Calculated properties

## alpha-ThSi2-type LaSi2 (space group I41/amd)
r2SCAN+rVV10 results
lattice constant a: 4.360 Å
lattice constant c: 13.666 Å
expt.: a = 4.272, c = 13.72 Å (ThSi2 type)

## rock-salt PbTe (space group Fm-3m)
HSEsol results
remark: without LO-TO splitting
top optical phonon: 28 cm⁻¹
expt.: highest zone-centre phonon = 31.69 cm⁻¹ (300 K, zone-centre TO phonon)

## lithium azide (space group C2/m, #12)
r2SCAN+D4, Reuss's bound, as under hydrostatic pressure results
bulk modulus: 37 GPa
expt.: bulk modulus = 19.1 GPa (equation of state)

## Sc5Pb3 (space group P6_3/mcm, #193)
rev-vdW-DF2 results
energy of formation: -0.50 eV per atom
expt.: formation enthalpy = -490 kJ/mol (give or take 0.03, by direct synthesis calorimetry)